Simulation summary

rev-vdW-DF2 run on AlBNP (space group Pmm2) finished: mean atomic volume = 16.2 Å³ per atom
GFN1-xTB (tight binding) run on normal spinel MgGa₂O₄, -2% biaxial strain in the (001) plane finished: mean atomic volume = 10.9 Å³ per atom
SevenNet-0 (machine-learned potential) run on T1-phase NaNbO₃ (space group No. 63), -3% biaxial strain in the (001) plane finished: mean atomic volume = 11.8 Å³ per atom [measured: unstrained NaNbO3 (Pbcm): volume = 11.88 Å³/atom (diffraction)]
GFN1-xTB (tight binding) run on ZrMoS₄ (space group No. 187) (remark: doubtful: it relaxed to a cell whose proportions differ from the given one's by over 8%) finished: mean atomic volume = 19.5 Å³ per atom
MACE-MPA-0 (machine-learned potential) run on CdZn₃ (space group No. 25), +1.6% uniaxial strain along [010] finished: mean atomic volume = 17.0 Å³ per atom
PBE run on rock salt AgCl, started as rocksalt finished: mean atomic volume = 22.0 Å³ per atom [measured: volume = 21.33 Å³/atom (diffraction)]
GFN1-xTB (tight binding) run on Al₂PAs (space group No. 8), at 1.5 GPa finished: mean atomic volume = 21.0 Å³ per atom
LDA run on MgZnSe₂ (space group No. 156), P3m1 order with 50% unlike pairs finished: mean atomic volume = 23.5 Å³ per atom